* monoclinic NbTaBi2O8 in C2: DFT (r2SCAN) cell volume per atom 13.2 A^3/atom
* HgZn4SSe4 in R3m, -1% biaxial strain in the (10-10) plane: hybrid DFT (HSE06) cell volume per atom 23.4 A^3/atom
* orthorhombic Sc2CaSrSb2O2 in Pmm2: WC cell volume per atom 24.0 A^3/atom
* monoclinic Ta2HfSc3P6 in C2/m: HSEsol cell volume per atom 16.9 A^3/atom
* CdHfZn4 in P6/mmm: r2SCAN+D3(BJ)-ATM cell volume per atom 16.4 A^3/atom
* L12 CuAu3, uniaxial strain ∥ [111]: -3%: EAM (force field) cell volume per atom 15.2 A^3/atom; vs experimental value: unstrained CuAu3 (Pm-3m): volume 17.07 Å³/atom (diffraction)
* orthorhombic iron tetrachloride (FeCl4) in Cmmm: rVV10 cell volume per atom 21.7 A^3/atom
* cubic Fe4TiSc in F-43m: SOGGA (remark: doubtful) cell volume per atom 12.8 A^3/atom
* Ca2Al2Se5 in P-3m1: DFT (LDA) cell volume per atom 24.8 A^3/atom
* Nb2Mo3 in R-3m: DFT (LDA) cell volume per atom 15.7 A^3/atom
* rhombohedral Zr3Te2Se in R32: r2SCAN+rVV10 cell volume per atom 22.7 A^3/atom
* triclinic GaInZnSeS2Te in P1: PET-OMAD-S+D3(BJ) (machine-learned potential) cell volume per atom 24.1 A^3/atom
* monoclinic hafnia, uniaxial strain ∥ [001]: +1%: DFT-PBEsol cell volume per atom 11.3 A^3/atom; vs experimental value: unstrained HfO2 (P21/c): volume 11.53 Å³/atom (diffraction)
* 2H-silicon carbide in P63mc, +1.6% (11-20) biaxial strain: DFT-PBEsol cell volume per atom 10.6 A^3/atom; vs experimental value: unstrained SiC (P63mc): volume 10.34 Å³/atom (diffraction)
* tetragonal Sc2Co in I4/mcm: DFT-PBEsol cell volume per atom 17.8 A^3/atom; vs experimental value: volume 19.04 Å³/atom (diffraction)
* CdI2-type calcium iodide in P-3m1: HSE06+D3 cell volume per atom 42.2 A^3/atom
* NiAs-type BeTe in P63/mmc: OFR2 cell volume per atom 19.1 A^3/atom
* orthorhombic Al3InP4 in Pmm2: GFN1-xTB (tight binding) cell volume per atom 22.7 A^3/atom
* B3 beryllium sulphide, +0.75% (110) biaxial strain: SevenNet-0+D3(BJ) (machine-learned potential) cell volume per atom 14.1 A^3/atom
* tetragonal Hg4MgSe4Te in I-4m2, +2.4% (001) biaxial strain: HISS+SOC cell volume per atom 29.4 A^3/atom
* rhombohedral ZnHg4Se2Te3 in R3m, -3% (11-20) biaxial strain: DFT (r2SCAN) cell volume per atom 30.8 A^3/atom
* orthorhombic Al2InP3 in Imm2: DFT-PBEsol cell volume per atom 21.9 A^3/atom
* trigonal ZnCd5S4Se2 in P3m1: DFT-PBEsol cell volume per atom 24.9 A^3/atom
* monoclinic CdBa2B2O6 in C2/m: hybrid DFT (HSE06) cell volume per atom 13.7 A^3/atom
* NbAl in C2/m: PET-OMat-S (machine-learned potential) cell volume per atom 17.0 A^3/atom
* YbNi2Si2 in I4/mmm, +1.5% biaxial strain in the (100) plane: DFT (LDA) cell volume per atom 14.5 A^3/atom
* cubic Hg3SrF8 in Pm-3m: DFT (LDA) cell volume per atom 13.9 A^3/atom
* cubic GaCuRhTi in F-43m, +2.4% (111) biaxial strain: DFT-PBEsol cell volume per atom 14.0 A^3/atom
* ZrRuNiSi2 in I-4m2: r2SCAN-L cell volume per atom 14.6 A^3/atom
* Ba2AlTaO6 in Fm-3m, at 8 GPa: DFT-PBEsol cell volume per atom 12.0 A^3/atom
* rhombohedral Zn4BeS4Te in R3m, uniaxial strain ∥ [11-20]: -1.2%: hybrid DFT (HSE06) cell volume per atom 20.4 A^3/atom
* monoclinic Te2AsPCl2 in Pm: PET-MAD-S 1.6+D3(BJ) (machine-learned potential) cell volume per atom 26.7 A^3/atom